Computed values

When ordered Ba1.5Sr0.5MgSi2O7 [Cm, No. 8] is calculated with vdW-DF-C09, the theoretical bandgap is 4.51 eV.
When the (110) face of Sc2CoIn [P4/mmm, No. 123] (8.9 Å film) is calculated with GGA-PBEsol, the E_vac − E_F is 3.87 eV.
When RuPt4Al2 [I4mm, No. 107] is calculated with HSE06 hybrid DFT, the theoretical bandgap is 0.00 eV.
When LaPt2Si2 [Fmmm, No. 69] is calculated with MS0, the average DOS within approximately ±0.4 eV of the Fermi level is 0.593 states/eV per atom.
When the (100) face of RhCo2Pt [I-4m2, No. 119] (7.4 Å film) is calculated with GGA-PBEsol, the surface energy per unit area is 2.62 J/m².
When an Ag-on-Zn substitution (Ag_Zn) in ordered Mg0.5Zn0.5Ni2 [F-43m, No. 216] (1 in 4) is calculated with optB86b-vdW (remark: doubtful: it includes the strain energy of another functional's geometry), the substitution energy is 0.32 eV.
When a Sb-on-Sn substitution (Sb_Sn) (10-fold site) in Au7In6Sn2 [R3, No. 146] (1 in 4) is calculated with r2SCAN+SOC, the average DOS within approximately ±0.4 eV of the Fermi level is 0.357 states/eV per atom.
We ran HSEsol on MgCd3Hg3S7 [P1] and found that its theoretical max. energy gap near E_F is 1.318 eV and its theoretical gap between the highest occupied and lowest unoccupied levels is 1.318 eV.
When the (100) face of MgCu2SiS4 [I-42m, No. 121] (10.8 Å film) is calculated with HSE06 hybrid DFT, the surface energy per unit area is 0.97 J/m².
When a Bi-on-Se substitution (Bi_Se) in a sheet of Th2S2SeH2 (1 in 4) is calculated with GGA-PBEsol (remark: doubtful: differences from other cells or methods may come from unequal k-meshes, smearings or other settings), the theoretical gap between the highest occupied and lowest unoccupied levels is 0.000 eV.
When β-CsSnBr3 is calculated with HSE06 hybrid DFT, the a-axis length is 8.209 Å, the unit cell dimension c is 5.902 Å, the density is 4.103 g/cc, the avg. NN distance r_NN is 3.118 Å and the mean separation ⟨d⟩ between tin and its 6 closest neighbors is 2.947 Å. As measured, CsSnBr3 (P4/mbm) has a = 8.179, c = 5.819 Å (270 K, synchrotron X-ray powder diffraction).
We ran r2SCAN meta-GGA on Fe substituting for Ir in Ba2Ir3O9 [I23] (1 in 6) and found that its average DOS within approximately ±0.4 eV of the Fermi level is 0.422 states/eV per atom, its spin polarisation near the Fermi level is 14.73 %, its net μ_spin per cell is 1.03 μB and its largest local magnetic moment (spin contribution) is 2.759 μB.
When Ca4FePtO8 [Cmmm, No. 65] is calculated with r2SCAN-L, the average DOS within approximately ±0.4 eV of the Fermi level is 0.196 states/eV per atom, the spin polarisation near the Fermi level is -9.37 % and the largest local magnetic moment (spin contribution) is 3.024 μB.
When a Co-on-Zn substitution (Co_Zn) in Sr2ZnTe2F2 [P-4m2, No. 115] (1 in 4) is calculated with HSE06 hybrid DFT (remark: doubtful: it includes the strain energy of another functional's geometry), the substitution energy is 0.28 eV.
When a Br-on-Se substitution (Br_Se) (next to 3 Bi) in a sheet of Ge2Bi2Se5 (20% Br) is calculated with TASK (remark: doubtful), the E_vac − E_F is 3.96 eV.
When the (010) surface of AgGaS2 [Pna21] (4.0 Å film) is calculated with GGA-PBEsol, the surface energy per unit area is 0.37 J/m².